According to GW (G0W0@PBE), monoclinic ordered SnS₀.₂₅Se₀.₇₅ in Pm has a computed minimum direct band gap of 1.236 eV. When SnS0.25Se0.75 (alloy, Pnma) is measured, the band gap is 0.94 eV (300 K).
According to DFT-r2SCAN, orthorhombic ordered AlP₀.₇₅As₀.₂₅ in Amm2 (uniaxially strained by +1.2% along [010]) has a computed minimum direct band gap of 1.726 eV.
At the PBE+D2 level, wurtzite AlN shows a computed minimum direct band gap of 4.164 eV. As measured, it has a band gap of 6.28 eV.
At the GW (G0W0@LDA) level, CdI2-type MgI₂ (sheared by +2.25% between the [1-100] and [11-20] axes) shows a computed minimum direct band gap of 5.240 eV.